Computed values

A neutral vacancy on the Pt sublattice (VPt) in a sheet of SnPt₂O₆ (27-atom cell, from the pure elements) was studied in revTPSS (remark: doubtful: it includes the strain energy of another functional's geometry), where its E_f equals 4.37 eV.

Within r²SCAN, neutral Ca on the Mg site (CaMg) in Ca₂MgZn₃ [R3̄m, No. 166] (24-atom cell, from the pure elements) is found to have an E_f of 0.87 eV.

Within OFR2, a Fe atom occupying an Ag lattice site (FeAg) (6-fold site) in Ag₄TeO₄S [P2₁3, No. 198] (1 in 16) (remark: doubtful: the moment doesn't fit the electron count, so bands are partly filled on this k-mesh) is found to have a total magnetic moment per cell of 3.25 μB and a largest atomic spin magnetic moment of 3.030 μB.

Within r²SCAN, the (100) facet of K₂NaSbO₄ [I4̄, No. 82] (6.1 Å film) (remark: doubtful: it includes the strain energy of another functional's geometry) is found to have a γ_surf of 0.34 J/m^2.

Within MACE-MPA-0 (machine-learned potential), TiTaCu [P4/nmm] is found to have a K0 of 161 GPa.

Within revM11, an As atom occupying a Sb lattice site (AsSb) (site 4 of 6) in In₅AlSb₆ [P3m1, No. 156] (1 in 18) is found to have a computed widest band gap in the vicinity of the Fermi level of 4.123 eV and a computed energy separation between the highest filled and lowest empty states of 4.123 eV.

Within r²SCAN+rVV10, a neutral vacancy on the Ru sublattice (VRu) in RuGaF₆ [R3̄, No. 148] (32-atom cell) (remark: doubtful) is found to have a computed widest band gap in the vicinity of the Fermi level of 0.715 eV.

A La atom occupying a Ti lattice site (LaTi) in cubic Ti₂C (1 in 32) was studied in r²SCAN+SOC, where its density of states within about 0.4 eV of the Fermi energy equals 0.521 states/eV per atom.

Within HSE06, the (100) facet of TaGa₂Al [I4/mmm, No. 139] (3.8 Å film) is found to have a work function φ of 4.20 eV.

Within r²SCAN+SOC, HfZr2TiN4 [P3m1] is found to have a density of states within about 0.4 eV of the Fermi energy of 0.281 states/eV per atom.

Within PBEsol, the (001) surface of ScTe2 [Immm] (13.5 Å film) is found to have a work function φ of 5.11 eV.

The (100) facet of AgCd₂AlO₄ [I4̄2m, No. 121] (12.6 Å film) was studied in HSE06, where its computed smallest valence-to-conduction band gap at the same k-point equals 1.440 eV.

Within MACE-MPA-0 (machine-learned potential), Cs₄RhO₄ [C2/m, No. 12] is found to have a Hill-averaged shear modulus GH of 5.76 GPa, an isotropic Young's modulus in the Voigt–Reuss–Hill (VRH) scheme of 15.64 GPa, a Poisson's ratio (Voigt–Reuss–Hill average) of 0.356, a polycrystalline longitudinal sound velocity of 2.278 km s⁻¹, a transverse acoustic velocity vT in polycrystalline form of 1.077 km s⁻¹ and a Debye characteristic temperature from elastic data of 121.9 K.

A neutral O interstitial in Na3Ba3SbBi2 [P31m] (27-atom cell, from the pure elements) was studied in revTPSS (remark: doubtful: it includes the strain energy of another functional's geometry), where its E_f equals -2.43 eV.

Within PBEsol, the (100) facet of MoPt₅ [Cmmm, No. 65] (7.8 Å film) is found to have a work function φ of 5.42 eV.

Within PBEsol, Si substituting for N in Hf2N2Se [P63/mmc] (1 in 16) (remark: doubtful) is found to have a total magnetic moment per cell of 0.237 μB and a largest atomic spin magnetic moment of 0.039 μB.

Within r²SCAN, a neutral vacancy on the Mo sublattice (VMo) in Mo₂Ru₄CuAl [R3̄m, No. 166] (32-atom cell) is found to have a density of states within about 0.4 eV of the Fermi energy of 0.545 states/eV per atom.

Within r²SCAN+D3(BJ), Ti substituting for V in V2NbMoS8 [Imm2] (1 in 4) is found to have a density of states within about 0.4 eV of the Fermi energy of 0.413 states/eV per atom, a spin polarisation near the Fermi level of 29.10 %, a total magnetic moment per cell of 3.143 μB and a largest atomic spin magnetic moment of 1.066 μB.

A neutral vacancy on the Ga sublattice (VGa) in Hf₅Ga₂N₃ [R3̄m, No. 166] (40-atom cell) was studied in r²SCAN+SOC, where its density of states within about 0.4 eV of the Fermi energy equals 0.381 states/eV per atom.

Experimentally, MoIr (Pmma) has a band gap of 0 eV (a metal, no gap). Within rMS-RPBEl, B19 MoIr is found to have a computed bandgap of 0.00 eV.

Nb₅C₄N [R3̄m, No. 166] was studied in HSE06, where its density of states within about 0.4 eV of the Fermi energy equals 0.309 states/eV per atom.

In the lab, CdS (F-43m) shows a volume of 24.81 Å³/atom (diffraction). CdS [Cm] was studied in MACE-MPA-0+D3(BJ) (machine-learned potential), where its average volume per atom equals 25.3 Å3/atom.

The (11-20) surface of Sn2AsTe [R-3m] (4.2 Å film) was studied in r²SCAN, where its density of states within about 0.2 eV of the Fermi energy equals 0.289 states/eV per atom.

Within optB88-vdW, TaNbPdS₆ [Cm, No. 8] is found to have a density of states within about 0.4 eV of the Fermi energy of 0.155 states/eV per atom.

A Re atom occupying a Mo lattice site (ReMo) (6-fold site) in Mo₃C₂Si [P6₃/mmc, No. 194] (1 in 24) was studied in HSE06, where its energy of substitution equals 1.61 eV.

Within r²SCAN, a Ta atom occupying a Ca lattice site (TaCa) in lakargiite (CaZrO₃) (25% Ta) is found to have a total magnetic moment per cell of 1 μB and a largest atomic spin magnetic moment of 0.332 μB.

Within PBEsol, the (101̄0) facet of Nb₂Co₃Al [P6₃/mmc, No. 194] (4.2 Å film) is found to have a computed bandgap of 0.00 eV.

Within r²SCAN+D3(BJ)-ATM, the neutral Zn self-interstitial (Znᵢ) in Sr₂PdZn [R3m, No. 160] (28-atom cell, from the pure elements) is found to have an E_f of 0.11 eV.

HfScMn₄Al₈ [P4/mmm, No. 123] was studied in r²SCAN (remark: doubtful), where its Hill-averaged shear modulus GH equals 76.89 GPa, its isotropic Young's modulus in the Voigt–Reuss–Hill (VRH) scheme equals 183.1 GPa, its highest Γ-point phonon frequency of the simulation cell equals 392.1 cm-1, its μ_orb of the most magnetic element equals 0.029 μB, its E_mix (ref. ScMn₂Al₄ and HfMn₂Al₄, both I4/mmm) equals 6.985 meV atom⁻¹ and its Poisson's ratio (Voigt–Reuss–Hill average) equals 0.191.

Within r²SCAN-L, a Ru atom occupying an Ir lattice site (RuIr) (11-fold site) in Mg₂Ta₂Ir₃ [R3̄m, No. 166] (1 in 12) (remark: doubtful: it includes the strain energy of another functional's geometry) is found to have an energy of substitution of 0.81 eV.

Within r²SCAN+rVV10, the (100) facet of CuZrF₆ [C2/m, No. 12] (8.6 Å film) is found to have an ionization energy of 7.95 eV.

Within HSE06, 6R-TaS₂ is found to have a density of states within about 0.4 eV of the Fermi energy of 0.429 states/eV per atom.